First-principles data

SrCrF6 (R-3m) by DFT (r2SCAN) => largest spin moment on one atom 2.020 μB
PtVSe3Te (Cm), (100) in-plane biaxial strain of +2% by HSE06+D3(BJ) => largest spin moment on one atom 1.406 μB
Sr3NiO4 (R-3c) by GAM => largest spin moment on one atom 1.269 μB
PtVS3Se (P3m1), in the ferromagnetic phase by M06-SX => largest spin moment on one atom 1.408 μB
γ-MnS (P63mc), under an applied pressure of 2 GPa by DFT (r2SCAN) (remark: not the ground state) => largest spin moment on one atom 4.366 μB; vs lab value: MnS (wurtzite, P63mc) at ambient pressure: ordered moment 5 μB (for Mn)
RhMnAsO (Pmmn), spin spiral, turn angle 90° by DFT (LDA) => largest spin moment on one atom 2.856 μB
NdCN2F (Cmcm) by DFT-PBEsol => largest spin moment on one atom 2.840 μB
Ca3CoO (Pm-3m), spins up-up-down by PBEsol+SOC => largest spin moment on one atom 1.327 μB, largest orbital moment on one atom, in size 0.189 μB, energy relative to the parallel start 39.03 meV per Co atom
ZrMnY2S6 (R3), two-up, one-down spin sequence by DFT-PBEsol => largest spin moment on one atom 4.146 μB, energy relative to the parallel start -13.46 meV per Mn atom
Nd2O3 (P-3m1) by PBEsol+SOC => largest spin moment on one atom 2.787 μB, largest orbital moment on one atom, in size 1.877 μB; vs lab value: ordered moment 1.87 μB (trigonal A-type, ceramic, for Nd, 0.28 K, neutron powder diffraction)
MnCs2Cl5Br (I4mm), spin spiral, turn angle 120° by DFT-PBEsol => largest spin moment on one atom 2.857 μB, energy relative to the parallel start -3.407 meV per Mn atom
AgInMnTe2 (I-4m2) by DFT (r2SCAN) => largest spin moment on one atom 4.172 μB
VMo3S8 (P-6m2), (0001) in-plane biaxial strain of +0.75% by HSE06+D3(BJ) => largest spin moment on one atom 1.128 μB
CoRbCs2O6 (Fm-3m) by hybrid DFT (HSE06) => largest spin moment on one atom 1.642 μB
Rb2FeF5 (P4/mmm) by DFT (r2SCAN) => largest spin moment on one atom 4.219 μB; vs lab value: Rb2FeF5 (Pnma): ordered moment 3.5 μB (for Fe, extrapolated to 0 K)
AuCu3-type Al3Pu, (001) in-plane biaxial strain of +1.5% by DFT-PBEsol (remark: doubtful: the result may have an error that comes from the set-up or the analysis) => largest spin moment on one atom 4.856 μB